DFT results

SCAN predicts that wurtzite BeO has a computed E$_{g}$ (direct) of 8.391 eV. In the lab, it shows a band gap of 10.4 eV.
GW (G₀W₀@r2SCAN) gives Hg2Zn3Se5 in R3m a computed E$_{g}$ (direct) of 0.587 eV.
SOGGA gives Li$_{2}$RbPS$_{4}$ in I$\bar{4}$2m, no. 121 a computed E$_{g}$ (direct) of 2.304 eV.
HSE06 predicts that SnSe$_{2}$ in Fdd2, no. 43 has a computed E$_{g}$ (direct) of 2.466 eV. In experiments on SnSe2 (CdI2 type (C6), P-3m1), the smallest direct gap is 1.62 eV (direct transition, optical absorption).
optB86b-vdW predicts that F in C2/m (at 1.5 GPa) has a computed E$_{g}$ (direct) of 1.978 eV.
LDA predicts that ZrPtGe in F$\bar{4}$3m, no. 216 (pressurized to 6 GPa) has a computed E$_{g}$ (direct) of 1.930 eV.
PBEsol gives InGaN$_{2}$ in P3m1, no. 156 (uniaxial [0001] strain of -3%, laterally clamped) a computed E$_{g}$ (direct) of 0.504 eV. When In0.5Ga0.5N (alloy, wurtzite, P63mc) is measured, the band gap is 1.75 eV (film, 295 K, optical absorption).
PBEsol+U gives Mg$_{2}$Zn$_{3}$CdS$_{2}$Se$_{4}$ in P1, no. 1 (-4.5% equibiaxial strain in (100)) a computed E$_{g}$ (direct) of 1.738 eV.
RS-DDH predicts that In$_{4}$Se$_{3}$S in R3m, no. 160 (ε_[11$\bar{2}$0] = +1%, uniaxial) has a computed E$_{g}$ (direct) of 1.221 eV.
HSE06 predicts that SnHfGe2 in P3m1 has a computed E$_{g}$ (direct) of 0.848 eV.
HSE06 gives MgB$_{2}$C$_{2}$ in Pnnm, no. 58 ([010]–[001] shear strain: +3.6%) a computed E$_{g}$ (direct) of 2.610 eV.
M06 predicts that Ir4Sb4Se3S in R3 has a computed E$_{g}$ (direct) of 2.986 eV.
SCAN0 gives Ba$_{2}$YAlO$_{5}$ in Imma, no. 74 a computed E$_{g}$ (direct) of 5.532 eV.
r2SCAN+rVV10 gives K$_{3}$MgCdBiO$_{6}$ in C2, no. 5 (in the K$_{3}$MgCoBiO$_{6}$ lattice) a computed E$_{g}$ (direct) of 2.293 eV.
AK13 predicts that LuGaAl$_{2}$Se$_{6}$ in R3m, no. 160 has a computed E$_{g}$ (direct) of 1.413 eV.
GW (G₀W₀@HSE06) gives SrO$_{2}$ in Cmcm, no. 63 (ε_[001] = +2.25%, uniaxial) a computed E$_{g}$ (direct) of 6.273 eV.
HSE06 predicts that Hf$_{3}$WO$_{8}$ in Immm, no. 71 (in the Ir$_{3}$WO$_{8}$ lattice) (remark: doubtful) has a computed E$_{g}$ (direct) of 0.604 eV.
DD-r2SCANH predicts that LiLaTe$_{2}$ in P3m1, no. 156 has a computed E$_{g}$ (direct) of 3.049 eV.
B1WC predicts that BaSr$_{2}$As$_{2}$ in P$\bar{3}$m1, no. 164 has a computed E$_{g}$ (direct) of 2.278 eV.
GW (G₀W₀@HSE06) predicts that Ge$_{2}$Si in P3m1, no. 156 (-2.25% biaxial strain parallel to (0001), zero out-of-plane strain) has a computed E$_{g}$ (direct) of 2.045 eV.
HSE06+D3 gives Sr2SI2 in P-3m1 a computed E$_{g}$ (direct) of 4.476 eV.
HSE06 gives HCdOF in Pnma a computed E$_{g}$ (direct) of 3.735 eV.
GW (G₀W₀@HSE06) predicts that BeHg2Te3 in P3m1 has a computed E$_{g}$ (direct) of 0.797 eV.
r2SCAN gives ordered Rb2Te0.5Se0.5S2 in No. 8 a computed E$_{g}$ (direct) of 1.378 eV.